DFT-HSE06 predicts that triclinic RuOsZr₈ [P1̄, No. 2] has a calculated energy gap of 0.00 eV.
CHGNet 0.3.0 (machine-learned potential) gives orthorhombic Ni₃Cr₃Ca₂SrP₆ [F222, No. 22] (at 9 GPa) an atomic volume of 14.3 Å³ per atom.
DFT-PBEsol gives hexagonal ZnAg₄Sr [P6̄m2, No. 187] a G_Hill of 27.14 GPa, a VRH Young's modulus of 72.72 GPa, a second-order elastic constant C11 of 106.8 GPa, a second-order elastic constant C12 of 49.38 GPa, a second-order elastic constant C13 of 61.37 GPa and a second-order elastic constant C33 of 131.9 GPa.
MACE-MPA-0+D3(BJ) (machine-learned potential) gives SnO2 [P63/mmc] an atomic volume of 29.8 Å³ per atom. Measurements on SnO2 (P42/mnm) find a volume of 11.91 Å³/atom (diffraction).
DFT-HSE06 predicts that tetragonal Zn₃BeSe₄ [I4̄2m, No. 121] has a calculated energy gap of 2.93 eV.
SevenNet-l3i5 (machine-learned potential) gives monoclinic Ti₃LuC₃ [Cc, No. 9] a G_Hill of 74.63 GPa, a VRH Young's modulus of 194.6 GPa, a Poisson's ratio (Voigt–Reuss–Hill average) of 0.304, a polycrystalline longitudinal sound velocity of 6.314 km/s, a transverse elastic wave velocity in the polycrystal of 3.350 km/s and a θD from elastic constants of 478.4 K.
DFT-PBEsol predicts that ErOF [R-3m] has an atomic volume of 12.8 Å³ per atom.
OFR2 predicts that tetragonal Li₃Pt₂ [I4/mmm, No. 139] has an atomic volume of 14.3 Å³ per atom.
DFT-HSE06 gives Zn6Hg2S6TeSe [Imm2] an atomic volume of 22.8 Å³ per atom.
DFT-r2SCAN predicts that tetragonal Pt₇Mn [I4/mmm, No. 139] (+2.25% uniaxial strain along [001], other dimensions held) has a mean density of states in a window of roughly ±0.4 eV centred on EF of 1.060 states/eV per atom and a largest atomic spin magnetic moment of 4.168 μ_B.
r2SCAN+D3(BJ)-ATM predicts that Mg4S2I3Br [Cm] has an atomic volume of 26.0 Å³ per atom.
HSE06+D3(BJ) gives tetragonal Ta₄Sn₄TeSe₃ [I4mm, No. 107] (+2% biaxial strain in the (001) plane, other dimensions held) a calculated energy gap of 0.00 eV.
LDA+U gives orthorhombic In₂NiO₄ [Imma, No. 74] a net spin moment of 0.29 μB per atom.
PET-OMat-S (machine-learned potential) predicts that Ti2Te3 [R-3] (+3% biaxial strain in the (10-10) plane) has an energy relative to the unstrained structure of 12.88 meV/atom and an average in-plane stress (σxx + σyy)/2 (tensile > 0) of 2.650 GPa.
DFT (LDA) gives monoclinic In₃AlN₃As [Pm, No. 6] a mean density of states in a window of roughly ±0.2 eV centred on EF of 0.097 states/eV per atom.
WC predicts that Mg2PbSnSe4 [Pmm2] has an effective mass of electrons of 0.19 m_e.
DFT-PBEsol predicts that tetragonal Tl₂KCsSe₄ [I422, No. 97] (I422 order with 100% unlike pairs) has an atomic volume of 30.8 Å³ per atom.
MS-B86bl predicts that rhombohedral VSeS [R3̄m, No. 166] has a net spin moment of 0.30 μB per atom.
DFT-HSE06 predicts that trigonal SnIn₂STe₂ [P3m1, No. 156] has a calculated energy gap of 0.00 eV.
WC predicts that monoclinic Mg₃S₂Se [Cc, No. 9] has a calculated energy gap of 2.90 eV.
DFT-HSE06 predicts that tetragonal NiCu₂Ba₂O₂Se₂ [I4/mmm, No. 139] (remark: doubtful: the run may have ended in a false, metastable or unconverged electronic or spin state) has a net spin moment of 0.02 μB per atom.
MACE-MPA-0 (machine-learned potential) gives rhombohedral BiBa₂SbO₆ [R3̄, No. 148] a ΔEf of -2.20 eV/atom.
DFT-PBEsol predicts that Ba2SrHf3O9 [P4/mmm] (at 1.5 GPa) has an atomic volume of 14.1 Å³ per atom.
DFT-PBEsol predicts that tetragonal NiCoCeP₂ [P4/nmm, No. 129] has a ΔEf of -1.14 eV/atom.
PBEsol+SOC gives tetragonal iron hemiboride (Fe₂B) [I4/mcm, No. 140] (spins parallel) a net spin moment of 1.11 μB per atom. Measurements on Fe2B (Al2Cu type, I4/mcm) find a saturation moment per atom of 1.28 μB (bulk magnetic measurements).
MACE-MPA-0 (machine-learned potential) gives monoclinic Al₂Ti₂C₃ [C2/m, No. 12] a ΔEf of -0.41 eV/atom.
DFT-HSE06 gives hexagonal SnGaCa [P6₃/mmc, No. 194] (at 2 GPa) a calculated energy gap of 0.00 eV.
r2SCAN+rVV10 gives PdIn2SnO6 [R3] a mean density of states in a window of roughly ±0.2 eV centred on EF of 0.704 states/eV per atom.
DFT-HSE06 predicts that tetragonal Ni₈W [I4/mmm, No. 139] (+1.2% uniaxial strain along [100]) has a calculated energy gap of 0.00 eV.
DFT-HSE06 gives rhombohedral FePbIn₂Cl₆ [R3̄, No. 148] (-0.8% uniaxial strain along [11-20]) a largest atomic spin magnetic moment of 3.621 μ_B.
DFT (LDA) predicts that tetragonal PdNiFe₂ [P4/mmm, No. 123] has a net spin moment of 1.59 μB per atom.
DFT-r2SCAN gives tetragonal BiZrEr [P4/nmm, No. 129] a spin polarization near EF of -68.69 % and a largest atomic spin magnetic moment of 2.513 μ_B.